crystal; symmetry; system; method; remark; calculated band gap [eV]; experiment
NdAgO2; I4_1/amd, tetragonal; -; DFT (PBE); -; 0.00; -
NbMo3N4; P-6m2; +1% biaxial strain in the (0001) plane; DFT (PBE); -; 0.00; -
PbHg2P2; P-4m2, tetragonal; pressurized to 3 GPa; AM05; -; 0.00; -
CuRuBC; Amm2, orthorhombic; at the lattice parameters of CoCuBC; r2SCAN meta-GGA; -; 0.00; -
I; Fmmm, orthorhombic; -; PBEsol+D3; -; 0.00; I (phase not stated): band gap 1.3 eV (approximate)
matlockite-type LaOI; -; -; PBE0@PBE; -; 6.13; band gap 4.82 eV (powder, diffuse reflectance)
Ti2ZrPb3O9; Cmm2, orthorhombic; -; PBE+U; -; 2.56; -
WSeTe; Pm, monoclinic; -; PBE+D3(BJ); -; 0.00; -
TiPbO3; P4mm, tetragonal; biaxially strained by +1.2% in the (001) plane; HSEsol; -; 2.69; -
Ge3Si2C; Cm, monoclinic; shear strain of +3% between the [001] and [010] directions; r2SCAN meta-GGA; -; 0.00; -
Al3ScN4; Pm-3m, cubic; pressurized to 12 GPa; DFT (PBE); -; 2.02; -
Cd4S2TeSe; P4mm, tetragonal; -; r2SCAN+rVV10; doubtful: it relaxed to a cell whose proportions differ from the given one's by over 8%; 0.00; -
LuTlS2; R-3m, rhombohedral; uniaxially strained by +2% along [0001], zero transverse strain; DFT (PBEsol); doubtful; 0.98; -
Ba2AlTaO6; P4/mmm; -; DFT (PBEsol); -; 0.81; -
cubic La2O3; Ia-3, cubic; biaxially strained by +2.4% in the (111) plane; WC; -; 3.41; La2O3 (C-form, Ia-3): optical gap 5.6 eV (film, onset of strong absorption, UV absorption edge)
Cu4SiCO6; C2, monoclinic; pressurized to 8 GPa; DFT (PBE); -; 1.45; -
PbSi3C3Sn; P3m1, trigonal; at the lattice parameters of GeSi3C3Sn; rev-vdW-DF2; -; 0.00; -
NbTaBi2O8; Pm, monoclinic; uniaxially strained by +3% along [100], zero transverse strain; PBE0@PBE; -; 4.21; -
AsNbO4; Pmn2_1, orthorhombic; uniaxial [001] strain of +1.2%; HSE06@PBE; -; 4.11; -
CuPt-ordered Ga2PAs; -; at the lattice parameters of Al2PAs; r2SCAN meta-GGA; -; 1.39; unstrained Ga2PAs (alloy, F-43m): band gap 2.0 eV (300 K)
ReO3; P6322; -3% biaxial strain in the (0001) plane; DFT (PBEsol); -; 0.00; unstrained ReO3 (Pm-3m): band gap 0 eV (a metal, no gap)
half-Heusler PtHfGe; F-43m, cubic; -; GW (G0W0 from PBE); -; 1.42; -
Li2TaNbO6; R3; R3 order with 50% unlike pairs; DFT (PBE); -; 2.74; -
SnAu5; R32, rhombohedral; under biaxial strain of +1.6% in the (10-10) plane, other dimensions fixed; DFT-LDA; -; 0.00; unstrained SnAu5 (R32): band gap 0 eV (a metal, no gap)
NbTaMgO6; P-42_1m, tetragonal; uniaxial [001] strain of -0.8%; HSE06@PBE; -; 4.35; -
AlGaIn5N7; R3m, rhombohedral; -; PBE+rVV10L; -; 0.00; -
AlB3N4; Imm2, orthorhombic; -; r2SCAN meta-GGA; -; 3.06; -
CdPbSTe; P4/mmm, tetragonal; pressurized to 0.5 GPa; DFT (PBE); -; 0.00; -
GeTiO4; Cmmm, orthorhombic; -; HSE03; -; 2.53; -
KLaZr2O6; I-42m; +1.6% biaxial strain in the (001) plane; revTPSS; -; 3.58; -
Sn2As2O7; P2_1/c, monoclinic; -; DFT (PBEsol); -; 2.10; -
SnWO5; I4mm; -; TPSS; -; 2.15; -